Calculated properties

Calculations on NF3 (space group R3m) with HSE06 yield a calculated band-gap energy of 9.06 eV.
Calculations on LiSi₆C₆ (space group P3m1, No. 156) with r2SCAN yield a calculated band-gap energy of 0.94 eV.
Calculations on Zr₂PdPtSn₂ (space group P4̄m2, No. 115) with HSE06 yield a calculated band-gap energy of 0.79 eV.
Calculations on byströmite (magnesium antimonate) with HSE06 yield a calculated band-gap energy of 3.20 eV. In experiments on MgSb2O6 (P42/mnm), the optical gap is 4.3 eV (powder, optical).
With HSE06, we obtain for Cu₃GaAl₂O₆ (space group P3̄m1, No. 164) a calculated band-gap energy of 3.00 eV.
Calculations on TiV₂O₆ (space group Cm, No. 8) with r2SCAN+U yield a calculated band-gap energy of 1.10 eV.
With DD-r2SCANH, we obtain for scandium(III) oxide (Sc₂O₃) (space group Amm2, No. 38) a calculated band-gap energy of 6.69 eV. Measurements on Sc2O3 (Ia-3) find a band gap of 6.0 eV (approximate).
Calculations on PbTe2 (space group Pa-3) with HSE06 (remark: without spin-orbit coupling) yield a calculated band-gap energy of 0.75 eV.
With HSE06, we obtain for Ge₂W₂Mo₃N₄Te₆S₂ (space group P3, No. 143) a calculated band-gap energy of 1.56 eV.
With HSE06, we obtain for ordered Na₁.₅Li₀.₅Mg₂AlP₃O₁₂ (space group C2, No. 5) a calculated band-gap energy of 7.01 eV.
Calculations on Se₆S₂ (space group P2₁/c, No. 14) with TASK yield a calculated band-gap energy of 2.33 eV.
With HSE06, we obtain for CdAs2 (space group I4122) a calculated band-gap energy of 0.93 eV. Experiment gives it a band gap of 1.0 eV (tetragonal).
With an optimally tuned hybrid with spin-orbit coupling, we obtain for Cs₂MgHgCdTe₄ (space group I222, No. 23) a calculated band-gap energy of 2.67 eV.
Calculations on LiAg₃Si₂O₆ (space group Pca2₁, No. 29) with HSE06 yield a calculated band-gap energy of 2.31 eV.
With HSE06, we obtain for SrCu₂Sn₂Te₄ (space group Cm, No. 8) a calculated band-gap energy of 0.62 eV.
Calculations on ZrGeSi (space group Cmcm, No. 63) with r2SCAN yield a calculated band-gap energy of 0.00 eV.